DFT results

AlB₂N₃ (Cmc2₁); MN12-SX; computed energy band gap 5.93 eV
AlZr2Ti (P4/mmm); N12-SX; computed energy band gap 0.00 eV
Li2SnF6 (P-31m); HSE06 hybrid DFT; computed energy band gap 7.82 eV
Na₂IrNi (R3m); PBEsol+DMFT; computed energy band gap 0.00 eV
layered lithium niobite, uniaxial strain ∥ [11-20]: -1%; evGW@r2SCAN; computed energy band gap 2.67 eV
CuAu-ordered CuInS2 (P-4m2); HSE06 hybrid DFT; computed energy band gap 1.21 eV; vs lab value: CuInS2 (chalcopyrite): band gap 1.5 eV (direct, rounded value)
GaB₂As₃ (P3m1), using the GaB₂P₃ cell parameters; SCAN; computed energy band gap 0.00 eV
GaInSSe (R3m), on the lattice of ScInSSe; optB88-vdW; computed energy band gap 0.00 eV
cubic perovskite calcium metastannate; DFT (PBEsol) (remark: doubtful: two programs disagree under PBEsol); computed energy band gap 1.67 eV; vs lab value: CaSnO3 (Pnma): optical gap 4.44 eV (at an unstated temperature)
Cs₂PbZn₂S₄ (C2/m); HSE06 hybrid DFT; computed energy band gap 2.34 eV
Heusler Co₂MnSb (Fm-3m), at 3 GPa; DFT (PBEsol); computed energy band gap 0.00 eV
K3RbBr4 (Cmmm); HSE06 hybrid DFT; computed energy band gap 5.42 eV
SrIn2I4 (C2/m), -2.4% biaxial strain in the (010) plane; mTASK; computed energy band gap 3.46 eV
Ru₂CO (I4₁/amd); HISS (remark: doubtful: it relaxed to a cell whose proportions differ from the given one's by over 8%); computed energy band gap 0.00 eV
Sn₈PbSi (I-4), using the Sn₈GeSi cell parameters; HSE06 hybrid DFT; computed energy band gap 0.00 eV
KCuS (P-6m2); SG4; computed energy band gap 0.42 eV
ZrVGa (P4/nmm); HSE06 hybrid DFT; computed energy band gap 0.00 eV
BiSbTe₅ (Cm), ε = -3% along [010], all other strain components zero; optB88-vdW; computed energy band gap 0.33 eV
V₄As₂CN (P-3m1); r2SCAN meta-GGA; computed energy band gap 0.00 eV
SrLaAu2P2 (P-3m1), -2.4% uniaxial strain along [11-20]; DFT-LDA; computed energy band gap 0.00 eV
Ta₃Mo (P4/mmm); DFT (PBEsol); computed energy band gap 0.00 eV
Cs₅H₃F₂ (C2/m); r2SCAN+D4; computed energy band gap 3.25 eV
gold (Au) (R-3m); r2SCAN+SOC; computed energy band gap 0.00 eV; vs lab value: Au (phase not stated): band gap 0 eV (a metal, no gap)
BaSr₄ (R-3m); HSE06 hybrid DFT; computed energy band gap 0.00 eV